crystal	space group	theory	result	observed
Cs2U3ReO12	R-3m	HSE	computed direct gap E_g^dir 2.35 eV	-
Al1 F6 In2 Na1	Fm-3m, no. 225	HSE	computed direct gap E_g^dir 4.13 eV; computed E_g (with SOC) 4.10 eV	-
Cl6 Fr2 Mo1 Na1	Fm-3m, no. 225	HSE	computed direct gap E_g^dir 3.60 eV	-
Li7PaO6	P1	HSE	computed direct gap E_g^dir 5.57 eV; computed E_g (with SOC) 5.34 eV; computed direct band gap with SOC 5.38 eV	-
lanthanum orthotellurate (La2TeO6)	P21/c, no. 14	HSE	computed direct gap E_g^dir 5.49 eV; computed E_g (with SOC) 5.38 eV; computed direct band gap with SOC 5.49 eV	La2TeO6 (P212121): optical gap = 4.3 eV (roughly, at an unstated temperature, from a diffuse-reflectance Tauc plot, on a powder)
Fe(VO)2(PO4)2	P21/c	HSE	computed direct gap E_g^dir 2.33 eV	-
N3 Os1 Sr3	P63/m, no. 176	HSE	computed direct gap E_g^dir 0.34 eV	-
B1 Cu3 O5	P21/c, no. 14	r²SCAN	computed direct gap E_g^dir 0.24 eV	-